First-principles data

Formula & Space group & System & Functional & Remark & Result & experiment \\
\hline
Co5MnHf2B2 & P4/mbm & - & r2SCAN & - & crystallographic density Dx 10.66 g/cc; energy above the convex hull of competing phases 0 meV per atom; cohesive energy (E_coh) 5.67 eV per atom; DOS(EF) 0.27 per eV per atom & - \\
Sn12Au3Pd8Ir (001) & P2/m & - & r2SCAN & - & γ_surf 0.92 J m-2 & - \\
ZnB6N6 & P-62m & - & r2SCAN & - & crystallographic density Dx 2.40 g/cc; energy above the convex hull of competing phases 84 meV per atom; cohesive energy (E_coh) 6.37 eV per atom & - \\
ScTi2O4 & Cmmm & - & PBEsol & - & bulk modulus K 178 GPa & - \\
AgCu2Na2KP2 & P2/c & - & r2SCAN & - & crystallographic density Dx 3.85 g/cc; energy above the convex hull of competing phases 1 meV per atom; cohesive energy (E_coh) 2.97 eV per atom & - \\
Ba2LaTaO6 & P21/c & (010) surface & r2SCAN & on (010), with the saddle 0.05 eV below the gas & dissociative adsorption barrier of gas-phase H2 (r2SCAN) 0 eV & - \\
InBa2TlO5 & Ima2 & ion: O, by: vacancy, directions: 3 & r2SCAN (on a learned potential's structures, which DFT didn't relax again where its forces were small, with any size correction from that potential's own relaxations) & here with no correction for the supercell's size & oxygen vacancy migration energy for three-dimensional diffusion 1.15 eV & - \\
AgBS2 & I-42d & - & HSE06 & - & calculated electronic band gap 2.97 eV & - \\
In4TiZr3Si6Te2 & Amm2 & - & r2SCAN+rVV10 & - & ⟨γ⟩_Wulff 0.71 J m-2; area fraction of the dominant facet family in the Wulff shape 61 %; flatness of the Wulff construction 3.07; elongation of the Wulff shape 1.07; particle sphericity from the Wulff construction 0.74; formation energy of a 5 nm nanoparticle -0.412 eV per atom & - \\
Mg2Ta2Mo3N8 & Cmcm & (112) surface & r2SCAN & may be polar & γ_surf 2.46 J m-2 & - \\
K8Li4Ba3Ni3As6S6 & Pmma & - & r2SCAN & - & formation enthalpy -1.15 eV per atom & - \\
CdMgTe2 & I-42d & Li dopant on a Mg site & the study of a defect (r2SCAN+rVV10, against HSE06's band edges, with one trapped carrier's self-interaction removed) & - & E_f(defect) at EF = (EV + EC)/2 for the most favorable chemical potentials 0.19 eV & - \\
Cs2B12H12 & Fm-3 & - & r2SCAN & - & crystallographic density Dx 1.89 g/cc; energy above the convex hull of competing phases -182 meV per atom; cohesive energy (E_coh) 4.42 eV per atom & - \\
FeMg3O4 & Pm-3m & - & HSE06 & the magnetic order is undecided & maximum atomic magnetic moment μ_max 3.40 μB; magnetization 0.00 T & - \\
Sn7O8 & P21/c & - & HSE06 & - & calculated electronic band gap 1.37 eV & - \\
W2N3 & R-3m & - & r2SCAN & - & crystallographic density Dx 12.13 g/cc; cohesive energy (E_coh) 6.18 eV per atom; DOS(EF) 0.331 per eV per atom & - \\
ZrAcO2N & Pnma & - & r2SCAN & - & modulus of elasticity in shear 99 GPa; Young modulus 251 GPa & - \\
VMn & Pm-3m & no spin & r2SCAN & - & average volume per atom 11.6 Å^3/atom & VMn (Pm-3m): volume = 12.19 Å³/atom (diffraction) \\
Sn7Ge9O24 & R3 & - & evGW0 & - & calculated electronic band gap 4.44 eV & - \\
SnSbSe2S2 & P-3m1 & - & r2SCAN+rVV10 & - & modulus of elasticity in shear 18 GPa; Young modulus 45 GPa & - \\
Co7Ti4Si4 & P42/nmc & - & r2SCAN & - & average volume per atom 12.1 Å^3/atom & - \\
RhTiSi & Pnma & - & r2SCAN & - & formation enthalpy -1.03 eV per atom & - \\
Bi3LuO6 & Cm & element: O, temperature: 1200, vacancies: 2 & PET-MAD, by classical dynamics & - & log₁₀ of the oxygen self-diffusion coefficient (or its upper limit) from molecular dynamics with a universal machine-learning potential at 1200 K with 2% of O sites vacant -5.10 cm²/s; log₁₀ σ_O (ionic, 1200 K, 2% of O sites vacant, universal-potential MD, value or upper limit) 0.29 S/cm; Ea for O diffusion (2% O-site vacancies, uMLIP-MD) 0.40 eV & - \\
V3Ca3Sr2O13 & P-3 & - & r2SCAN+U & - & crystallographic density Dx 3.69 g/cc; energy above the convex hull of competing phases 7 meV per atom & - \\
Ti16Ge5N12 & R3m & - & r2SCAN & - & crystallographic density Dx 5.77 g/cc; energy above the convex hull of competing phases 42 meV per atom; cohesive energy (E_coh) 6.13 eV per atom; DOS(EF) 0.46 per eV per atom & - \\
Hf7CaS12 & C2/m & - & r2SCAN & - & crystallographic density Dx 6.49 g/cc; energy above the convex hull of competing phases 24 meV per atom; cohesive energy (E_coh) 5.93 eV per atom; DOS(EF) 0.32 per eV per atom & - \\
ZrSi2-type HfGe2 & - & neutral Ge vacancy & r2SCAN & - & formation energy of a vacancy of the most electronegative species 0.48 eV; M_tot(with vacancy) − M_tot(pristine) 0.00 μB & - \\
Ni18Ge7Si2 & P-6m2 & - & r2SCAN & - & formation enthalpy -0.28 eV per atom & - \\
InTaF6 & P2/c & - & r2SCAN & - & average volume per atom 17.0 Å^3/atom & - \\
Zr3Pd3Sb4 & I-43d & - & HSE06 & - & calculated electronic band gap 0.83 eV & - \\
AgLiKSbS4 & P31 & - & r2SCAN+rVV10 & - & bulk modulus K 33 GPa & - \\
Zn2Bi6Te4Se2S5 & P-3m1 & - & HSE06 & - & calculated direct gap Eg^dir 1.03 eV; calculated band gap in the presence of spin-orbit coupling 0.20 eV & - \\